Computed values

Formula	Space group	System	Theory	Remark	Result	experimental value
wurtzite GaN	P63mc	-	r2SCAN+D3	-	bulk modulus 201 GPa	bulk modulus = 203 GPa (wurtzite)
tetragonal BaO2	I4/mmm	-	HSE06+D3	-	computed band gap 3.72 eV	-
cubic V$_4$GaSe$_8$	-	-	PBE	-	spin moment of V 1.17 μB	-
scheelite strontium tungsten oxide	-	-	rVV10	-	formation energy -2.88 eV per atom	formation enthalpy = -1639 kJ/mol (298 K, Barin's thermochemical tables)
delta-NaAsSe$_2$	-	-	r2SCAN-L	-	volume 26.6 Å³ per atom	volume = 26.13 Å³/atom (diffraction)
KDP-type monoammonium arsenate	-	-	PBE0	-	volume 9.7 Å³ per atom	volume = 9.53 Å³/atom (diffraction)
hexagonal GaTi$_2$	P6$_3$/mmc	-	HSE06	-	spin moment of Ti 1.36 μB	-
orthorhombic InSmBa$_2$Te$_5$	Cmc2$_1$	cell and ions relaxed in r2SCAN+rVV10	G0W0 and the Wannier-Mott model, for the lowest exciton, which may be dark or indirect	with the binding by the Wannier–Mott model; 4f levels left out	computed optical gap 1.70 eV	-